Formula, Symmetry, Case, Theory, Remark, Result, experimental value
Hf2ZrSnTe8, P2/m, -, PBE+D3(BJ), -, crystallographic density D_x 7.379 g/cm3; mean nearest-neighbour (NN) spacing 2.886 Å; a 6.987 Å; unit-cell parameter b 3.902 Å; unit cell dimension c 13.11 Å; cell angle beta (conventional cell) 90.18 °, -
ZnO, -, +1.5% [11-20] uniaxial strain, DFT (PBEsol), -, lowest optical-branch frequency at the BZ center (negative for an imaginary mode) 88.31 1/cm, -
Cd6P3As, R-3m, -, PET-OMat-S (machine-learned potential), -, cell volume per atom 25.3 Å3/atom, -
Al3InAs4, P-43m, -, GFN1-xTB (tight binding), -, lowest optical-branch frequency at the BZ center (negative for an imaginary mode) -28.89 1/cm, -
Ti3WIrCu5, Amm2, at a pressure of 2 GPa, r2SCAN meta-GGA, -, longest Cu bond length in the first coordination shell 3.092 Å; volume strain ε_V -1.053 %, -
GaVC2, P3m1, "biaxial ε_∥ = +2.4%, (0001) plane", DFT (PBEsol), doubtful, out-of-plane strain normal to (0001) -3.119 %, -
Co3Ni4Cu, P4mm, -1% [100] uniaxial strain, EAM (force field), -, cell volume per atom 11.1 Å3/atom, -
Pb3SnTi2O9, P4mm, "(001)-plane biaxial strain: -1.5%, cell clamped out of plane", DFT (PBEsol), -, strain energy E_s 7.445 meV/atom; mean in-plane normal stress in the tension-positive convention -5.924 GPa, -
Cu4CoPtNi2, P4mm, -, DFT-LDA, -, electronic density of states near the Fermi level (within about 0.2 eV) 1.074 states/eV per atom; spin polarization near E_F -60.72 %; maximum local spin moment 1.591 μ_B, -
PbAl2TiO6, P-3m1, -, MS2, -, calculated band gap 0.00 eV, -
GaAlSb2, P3m1, -, DFT (PBEsol), doubtful: the gap is so narrow that the bands may be inverted, hole effective mass (harmonic mean over directions) 0.085 m0, -
B2 CoAl, Pm-3m, "biaxial ε_∥ = +2%, (001) plane", EAM (force field), -, strain energy E_s 1.729 meV/atom; mean in-plane normal stress in the tension-positive convention 1.045 GPa, -
CdSSe4, Pmn21, -, r²SCAN+D3(BJ), -, cell volume per atom 31.8 Å3/atom, -
Ba2TeSeO6, Pm, -, SevenNet-l3i5 (machine-learned potential), -, lowest optical-branch frequency at the BZ center (negative for an imaginary mode) 47.21 1/cm, -
Pb3ZrTi2O9, Pmm2, "(001)-plane biaxial strain: +1.6%, cell clamped out of plane", optB88-vdW, -, calculated band gap 2.18 eV, -
Ni3B, Pnma, at 6 GPa, DFT (PBEsol), -, cell volume per atom 8.9 Å3/atom, "Ni3B (Pnma) at ambient pressure: volume = 9.48 Å³/atom (293 K, diffraction)"
Li4AgInSn2, R-3m, -, DFT (PBEsol), -, electronic density of states near the Fermi level (within about 0.2 eV) 0.313 states/eV per atom, -
ScVGe4, F222, -, PET-OMat-S (machine-learned potential), -, cell volume per atom 16.6 Å3/atom, -
Ag3Zn, R-3m, -, PET-OMat-S (machine-learned potential), -, G_VRH 21.67 GPa; VRH-averaged elastic modulus E 60.03 GPa; C11 120.9 GPa; C12 68.35 GPa; C13 66.63 GPa; C33 139.5 GPa, -
MgSiPAs, R3m, -, AM05, -, electronic density of states near the Fermi level (within about 0.2 eV) 0.374 states/eV per atom; average Fermi velocity 3.404 10⁵ m/s, -
HfZr, P-6m2, "+3% biaxial strain in the (0001) plane, other dimensions held", DFT (PBEsol), -, electronic density of states near the Fermi level (within about 0.2 eV) 0.912 states/eV per atom; average Fermi velocity 3.179 10⁵ m/s; strain energy E_s 27.85 meV/atom; mean in-plane normal stress in the tension-positive convention 6.394 GPa, -
TiWSn6, C2/m, -, DFT (PBE), -, cell volume per atom 22.7 Å3/atom, -
ZrSnP2Cl2, -, "sheet, on the lattice of ZrTiP2Cl2", DFT (PBEsol), doubtful, E_vac − E_F 4.88 eV, -
CdCu2O3, P3m1, -, MACE-MPA-0 (machine-learned potential), without LO-TO splitting, ω_max(Γ) 521 1/cm, -
Sc3AlN4, Pm, -, SevenNet-l3i5 (machine-learned potential), -, cell volume per atom 12.8 Å3/atom, -
Td-WTe2, -, -, DFT-LDA, doubtful: it includes the strain energy of another functional's geometry, E_form -0.12 eV atom⁻¹, "formation enthalpy = -38 kJ/mol (single crystal, 298.15 K, fluorine combustion calorimetry)"
SrCd2CO, P3m1, -, DFT (PBEsol), -, crystallographic density D_x 6.511 g/cm3; mean nearest-neighbour (NN) spacing 2.388 Å; a 3.848 Å; unit cell dimension c 6.769 Å; d_avg (Cd site to first-shell neighbours) 2.267 Å, -
Ge11Si, Cm, -, r2SCAN meta-GGA, -, E_form 0.00 eV atom⁻¹, -
Fe2ScIn3S8, R-3m, -0.75% biaxial strain in the (0001) plane, PW91, -, electronic density of states near the Fermi level (within about 0.4 eV) 0.378 states/eV per atom; spin polarization near E_F -97.09 %; maximum local spin moment 3.158 μ_B, -
TiVGe4, F222, "biaxial ε_∥ = -1.6%, (001) plane", DFT (PBEsol), -, a 4.826 Å; unit-cell parameter b 8.282 Å; unit cell dimension c 8.727 Å; crystallographic density D_x 7.414 g/cm3; mean nearest-neighbour (NN) spacing 2.586 Å; shortest V nearest-neighbour distance 2.590 Å, -
CrO3, Ama2, +3% uniaxial strain along [100], r²SCAN+D3(BJ), doubtful, electron effective mass 4.53 m0, -
LiBiZr2O6, P4/mmm, -, DFT (PBE), -, E_form -2.42 eV atom⁻¹, -